Within r2SCAN+rVV10, ZrIBr (space group #11) is found to have a V/N of 29 A^3/atom.

Within r2SCAN, from the optical spectrum, B2 PdAl (space group Pm-3m) is found to have a ħω_p (Drude) of 8.29 eV.

Within DFT (r2SCAN), InGaO3 (space group #160) is found to have a high-frequency dielectric constant ε_∞ (r2SCAN) of 4.13.

SnSe (space group R3m) was studied in DFT (r2SCAN), where its computed direct gap E_g^dir equals 0.27 eV. Experimentally, SnSe (orthorhombic (GeS-type, Pnma)) has a smallest direct gap of 1.07 eV (single crystal, 20 K, photoreflectance).